Calculated properties

When In2GaAlP4 (space group #121) (carriers: electrons) is calculated with a thermal average over PBEsol's bands (fitted to HSE06's), the electrons' conductivity mass on HSE06's bands is 0.205 mₑ.

When Rb2Zn3Sn2Sb6 (space group #217) is calculated with HSE06, the calculated band gap is 1.0 eV.

We ran r²SCAN on Pr2SnSb4 (space group Immm) (remark: 4f moments left out) and found that its net magnetic moment is 0.0 μB/atom.

When MgBeNF (space group R-3m) is calculated with rev-vdW-DF2, the formation energy is -2.1 eV/atom.

When LiNdTe5Se (space group #59) is calculated with vdW-DF3-opt2, the density is 6.18 g/cm³, the energy above competing phases is 61 meV/atom and the states at Fermi level is 0.31 per eV per atom.

When Ce3Be3Cr2O12 (space group #230) is calculated with r2SCAN+U (remark: the crystal is unstable), the energy given off in reacting with ice is 1.89 eV per molecule.

We ran r2SCAN+U on Tl2HfMo3O12 (space group #155) and found that its density is 6.21 g/cm³ and its energy above competing phases is 23 meV/atom.

We ran r2SCAN+rVV10 on LaSbTe (space group #129) and found that its density is 6.92 g/cm³, its energy above competing phases is -91 meV/atom, its cohesive energy is 4.67 eV/atom and its states at Fermi level is 0.23 per eV per atom.

As measured, MgTe (P63mc) has a volume of 33.00 Å³/atom (diffraction). We ran HSEsol on NiAs-type magnesium telluride (space group #194) and found that its volume is 26 Å³/atom.

We ran r2SCANh on Ti3SnPo4O16 (space group #5) and found that its calculated band gap is 3.6 eV.

We ran r²SCAN on Ba2La4Mg3HfTa2O18 (space group #14) and found that its volume is 13 Å³/atom.

When ZnAlNOF6 (space group C2/m) is calculated with HSE06, the calculated band gap is 3.9 eV.

When LiAgGa2S4 (space group #82) is calculated with r2SCAN+rVV10, the shear modulus is 22 GPa and the Young's modulus is 60 GPa.

When ThW6Te8 (space group #148) is calculated with r2SCAN+rVV10, the net magnetic moment is 0.0 μB/atom.

When La3ZnZrSe7 (space group #173) is calculated with r²SCAN, the bulk modulus is 43 GPa.

When Cs7Cu7O12(O2)2 (space group P-1) is calculated with r2SCAN+U, the bulk modulus is 21 GPa.